compound, space group, system, theory, result, observed
TaWMo, Fmm2, +1.5% uniaxial strain along [100], PET-OMat-S (machine-learned potential), E_strain 3.251 meV/atom; tension-positive uniaxial stress 4.166 GPa, -
Mg₆ZnS₇, R-3m, -, MACE-MPA-0 (machine-learned potential), single-crystal elastic constant C44 41.01 GPa, -
Hf₂Zr₃C₅, R-3m, "(10-10) biaxial strain, ε = +0.5%", DFT-PBE, atomic volume 13.0 Å³/atom, -
CdSnO₂, P4/nmm, -, MACE-MPA-0 (machine-learned potential), formation energy per atom -1.11 eV/atom, -
Ba2CoNiTe4, P4mm, -, DFT-r2SCAN, "near-Fermi-level density of states (DOS, window half-width ≈ 0.2 eV) 0.502 states/eV per atom; electron spin polarization in an energy window around EF -14.21 %; largest local magnetic moment (spin contribution) 1.625 Bohr magnetons", -
TiW, R-3m, -, DFT-r2SCAN, atomic volume 16.5 Å³/atom, -
TaMo, Cmmm, -, DFT-r2SCAN, atomic volume 16.7 Å³/atom, -
PbBiO₂Cl, Cmcm, -, DFT-PBEsol, unit cell dimension a 5.613 Å; unit cell dimension b 12.24 Å; lattice parameter c 5.568 Å; mass density 8.393 g/cm^3; mean nearest-neighbour distance 2.473 Å; shortest Cl–neighbor distance in the first coordination shell 3.249 Å, "a = 5.627, b = 12.425, c = 5.575 Å (diffraction, on the paper's own axes), density = 8.16 g/cm³ (perite)"